Simulation summary

| formula | symmetry | functional | result | lab value |
|---|---|---|---|---|
| Pt3Sn/Re/Pt(111) at −2% strain, 150 °C | - | VASP (RPBE) | ε<sub>d</sub> -2.79 eV; lowest ΔE for place exchange with the second layer 0.64 eV; adsorption energy of CO -0.569 eV; C-O bond stretching frequency of CO in the on-top position 2059 cm^-1; θ_CO 0.00 ML | - |
| Si: silicon with 1 Ge and 1 Sb added, and 3 Si removed, in charge state −1, structure 9fecdb | - | Our DFT code (PBEsol) | energy relative to the starting structure -0.73 eV | - |
| SnSe, doped with 10^19 cm⁻³ Cu, grown at 500 °C with anion share 1 | - | VASP (PBEsol) | common logarithm of the number of holes per cubic centimeter 20.11; acceptor ionisation energy 0.000865 eV; log₁₀ solid solubility (cm⁻³) 19.43; solute supersaturation Δμ -0.0688 eV | - |
| monoclinic K<sub>2</sub>Re<sub>3</sub>Se<sub>6</sub> | C2/c, no. 15 | DFT (r2SCAN) | volume 25 A^3/atom | - |
| LiZrBi | P4/nmm | r²SCAN+rVV10 | formation energy per atom -0.4 eV per atom | - |
| Zr3Al5Sb2 | Cmmm | DFT (r2SCAN) | net spin moment 0.0 Bohr magnetons per atom | - |
| MgAl2S4 | Fd-3m | hybrid DFT (HSE06) | calculated E<sub>g</sub> 3.5 eV | MgAl2S4 (Pnma): band gap = 4.14 eV (single crystal, 300 K, optical energy gap) |
| KSrPSe4 | P21/m | r²SCAN+rVV10 | D<sub>calc</sub> 3.86 g/cm³; energy above the lowest-energy combination of other phases -6 meV per atom; E<sub>coh</sub> 3.63 eV per atom | - |
| Pt3In/Re/Ir(111) at +1.2% strain, 150 °C | - | VASP (RPBE) | ε<sub>d</sub> -2.68 eV; lowest ΔE for place exchange with the second layer 1.39 eV; adsorption energy of CO -0.695 eV; adsorbate–substrate stretch frequency of on-top CO 442 cm^-1; C-O bond stretching frequency of CO in the on-top position 2051 cm^-1 | - |
| tetragonal Gd<sub>2</sub>RuPd | P4/mmm, no. 123 | DFT (r2SCAN) | D<sub>calc</sub> 10.35 g/cm³; energy above the lowest-energy combination of other phases 36 meV per atom; E<sub>coh</sub> 5.16 eV per atom; density of states at the Fermi level 0.36 per eV per atom | - |
| fourfold vacancy beside Sn and Sc in Y2O3 at Δμ(O) = −2 eV | - | VASP (PBEsol, Makov-Payne) | trap depth of the first electron 2.60 eV; relaxation energy of the first added electron 1.28 eV; U_eff -0.231 eV | - |
| tetragonal CuKrI | P4/nmm, no. 129 | r²SCAN+D4 | frequency of the lowest Γ-point optical mode -28 cm^-1; highest zone-centre phonon wavenumber with the longitudinal-optical (LO) correction 162 cm^-1 | - |
| trigonal CaMg<sub>2</sub>Cl<sub>6</sub> | P-31m, no. 162 | a fit to the RPA's screening (on r²SCAN's bands) | inverse screening length 1.30 Å⁻¹ | - |
| orthorhombic LaThNi<sub>2</sub>Cu<sub>2</sub> | Imm2, no. 44 | DFT (r2SCAN) | calculated E<sub>g</sub> 0.0 eV | - |
| hydrogen in tungsten with a vacancy concentration of 100 ppm at 500 °C | - | VASP (PBEsol) | activation energy for migration 0.151 eV; binding energy to the trap 1.34 eV; log10 of the apparent solubility constant in mol/(m³ Pa^(1/2)) -0.539; log₁₀ of the permeability Φ in mol/(m·s·Pa^0.5) -13.96 | - |
| CuGaO2, doped with 10^20.45 cm⁻³ Na, grown at 1100 °C with anion share 1 and copper share 1 | - | Our DFT code (r²SCAN) | common logarithm of the number of holes per cubic centimeter 20.24; log10 of the compensating charge density in e/cm³ 16.19; log₁₀ solid solubility (cm⁻³) 20.49; solute supersaturation Δμ -0.0128 eV | - |